Computed values

r²SCAN run on Zn4Se3Te [P3m1] finished: lattice parameter a = 4.082 Å, c lattice constant = 13.40 Å
GGA-PBEsol run on TiHfC [Cmmm] finished: theoretical band gap = 0.00 eV
GGA-PBE run on CuO [P42/mmc], oxygen-site fluorine, 1 in every 16 substituted finished: energy of substitution = -0.52 eV
MACE-MPA-0 (machine-learned potential) run on ZnSr2N2 [I4/mmm] finished: volume = 19.4 Å³ per atom; vs measured: volume 19.24 Å³/atom (diffraction)
rev-vdW-DF2 run on V2PbO6 [C2/m] (remark: doubtful) finished: hole eff. mass (directional harmonic avg.) = 3.285 mₑ
SevenNet-0 (machine-learned potential) run on brownmillerite In2Sr2O5 [Ima2] finished: formation energy per atom = -2.15 eV per atom
r²SCAN run on GaBSb2 [P-4m2], neutral boron self-interstitial, 32-atom cell, chemical potentials of the pure elements finished: formation energy = 1.97 eV
PW91 run on VTiSi4 [Amm2] finished: N(E) within ~0.2 eV of E_F = 0.505 states/eV per atom
r²SCAN run on Ni2Fe [P2/m], (001) face, 12.1 Å thick film finished: electron work function = 5.06 eV
GGA-PBE run on VTiHf2O8 [P2/m], neutral vacancy on the hafnium sublattice, supercell size: 24 atoms finished: mean outward displacement of first-shell atoms from the defect site = 0.150 Å, maximum change in position of a host atom = 0.229 Å
PBEsol+D3(BJ) run on Sb4Se3S3, sheet (remark: doubtful) finished: ionization potential (IP) = 5.22 eV
GGA-PBEsol run on LiNa5 [P-3m1] finished: ρ_calc = 1.006 g/cm^3, mean nearest-neighbour distance = 3.451 Å, lattice parameter a = 5.744 Å, c lattice constant = 7.045 Å, average distance from Li to its 8 nearest neighbors = 3.505 Å, average distance from Na to its 8 nearest neighbors = 3.522 Å
HSE06 run on Si2GeSn [P-4m2], tin-site lead, 12.5% Pb doping, +2.4% biaxial strain in the (001) plane finished: theoretical largest eigenvalue gap in the neighborhood of the Fermi level = 0.577 eV, theoretical E_gap (HOMO-LUMO) = 0.577 eV
GGA-PBEsol run on β-Y2Si2O7 [C2/m] finished: lattice parameter a = 6.859 Å, cell length b = 8.961 Å, c lattice constant = 4.748 Å, cell angle beta (conventional cell) = 101.8 °; vs measured: a = 6.875, b = 8.97, c = 4.721 Å (powder diffraction, on the paper's own axes)
GGA-PBEsol run on Fe3Mn [P-6m2], (11-20) face, 7.3 Å thick film (remark: doubtful) finished: mean nearest-neighbour distance = 2.322 Å, height difference between the highest and lowest nuclei in the film = 5.898 Å, shortest interatomic distance = 2.281 Å
GGA-PBE run on TiO2, (100) surface slab, slab thickness of about 9 Å finished: theoretical band gap = 2.40 eV
HSE06@PBE run on InTe [P-6m2], 2D slab, 2L finished: theoretical min. direct gap = 1.542 eV; vs measured: InTe (P63/mmc): band gap 1.8 eV (film, 2 layers, scanning tunnelling spectroscopy)
mBJ run on reidite (ZrSiO4) [I41/a] finished: theoretical largest eigenvalue gap in the neighborhood of the Fermi level = 5.324 eV, theoretical E_gap (HOMO-LUMO) = 5.324 eV; vs measured: ZrSiO4 (I41/amd): band gap 7.1 eV (estimate from synchrotron-excited luminescence spectra)
r2SCAN+rVV10 run on WSTe [R3m] (remark: doubtful: it includes the strain energy of another functional's geometry) finished: formation energy per atom = -0.45 eV per atom
WC run on B1 BiY, (110) face, 11.0 Å thick film (remark: doubtful: it includes the strain energy of another functional's geometry) finished: specific surface energy = 1.06 J m-2
rev-vdW-DF2 run on Sn5S3Se7 [P3m1], selenium-site phosphorus (site 6 of 7), with 4.76% phosphorus finished: lattice parameter a = 3.827 Å, c lattice constant = 29.35 Å, average nearest-neighbor distance at the 3-coordinate dopant site = 2.617 Å, lattice volume change on a per-atom basis = -1.835 %
r²SCAN run on In5PAs4 [R3m], (11-20) face, 8.6 Å thick film finished: mean nearest-neighbour distance = 2.598 Å, height difference between the highest and lowest nuclei in the film = 7.067 Å, shortest interatomic distance = 2.520 Å
PBE+D3(BJ) run on W2SSe3 [P-6m2], neutral selenium-on-sulfur antisite defect, 36-atom cell, chemical potentials of the pure elements finished: formation energy = 0.52 eV
r²SCAN run on Ba2YCu3O8 [P4/mmm], S substituting for O (site 1 of 3), 12.5% S finished: N(E) within ~0.4 eV of E_F = 0.506 states/eV per atom
GGA-PBEsol run on Cu2Co [P-3m1], (0001) face, 12.7 Å thick film finished: N(E) within ~0.2 eV of E_F = 0.904 states/eV per atom, DOS spin polarization near E_F = -60.85 %, maximum spin magnetic moment on a single atom = 1.610 μ_B
GGA-PBE run on Sn4Pb2Se3Te3 [P2/m], (110) face, 3.8 Å thick film finished: electron affinity = 4.17 eV
rSCAN run on In4Ga2As2PSb3 [C2] finished: theoretical band gap = 0.24 eV
r²SCAN run on TaC, (110) surface slab, thickness ≈ 8 Å, Ti substituted for the outermost Ta finished: N(E) within ~0.2 eV of E_F = 0.335 states/eV per atom
r²SCAN run on zinc-blende BeS [F-43m], (110) face, 10.3 Å thick film finished: specific surface energy = 0.70 J m-2
GGA-PBE run on FeSr2H6 [Fm-3m], (111) face, 8.6 Å thick film (remark: doubtful) finished: ionization potential (IP) = 2.36 eV
GGA-PBEsol run on AlGa2In2Sb5 [R3m], (11-20) face, 6.8 Å thick film finished: electron affinity = 4.59 eV
GGA-PBE run on NbTiC [P3m1], (11-20) face, 7.7 Å thick film finished: electron work function = 3.28 eV